At the DFT (LDA) level, the (010) surface of TiMo (Cmmm) (6.9 Å film) (remark: doubtful: it includes the strain energy of another functional's geometry) shows a surface energy of 2.5 J/m². In the lab, MoS2Se2W (alloy, P63/mmc) shows an optical gap of 1.74 eV (nanostructure, UV-Vis absorbance). According to HSEsol, MoS2Se2W (P-6m2) (remark: doubtful: the step to a band edge, which was taken from another method's bands, may not hold here) has a computed widest gap near the Fermi level of 1.009 eV and a computed gap between filled and empty levels of 1.009 eV. According to optB88-vdW, the (11-20) surface of LiScS2 (R-3m) (7.4 Å film) has a computed smallest direct gap of 1.973 eV. In experiments on Cu2SnS3 (Cc), the volume is 20.11 Å³/atom (diffraction). According to MACE-MPA-0 (machine-learned potential), Cu2SnS3 (Cc) has a volume of 20 Å³ per atom.